Calculated properties

CeTeF in P4/nmm by vdW-DF2 => magnetization M 0.3 μB/atom
AuUCsTe<sub>3</sub> in Cmcm by HSEsol => magnetization M 0.3 μB/atom
Heusler NbCo2Al in Fm-3m, -1% uniaxial strain along [001] by LDA+SOC => magnetization M 0.4 μB/atom [experiment: unstrained NbCo2Al (Fm-3m): saturation moment per atom = 0.3375 μB]
MoV<sub>2</sub>O<sub>6</sub> in P-31m, in the unit cell of Ta<sub>2</sub>MoO<sub>6</sub> by DFT (r2SCAN) => magnetization M 0.4 μB/atom